{"formula": "CrOCl", "sg": "Pmmn", "xc": "vdW-DF-cx", "lattice constant a [Å]": 3.147, "b [Å]": 3.851, "length of lattice vector c [Å]": 7.857, "expt.": "a = 3.179 Å (on the paper's own axes)"}
{"formula": "rock-salt CaO", "sg": "Fm-3m", "case": "on the r2SCAN structure", "xc": "PBEsol", "remark": "on the structure from r²SCAN", "electronic contribution to the dielectric constant": 3.85, "expt.": "electronic permittivity 3.28 (NaCl type)"}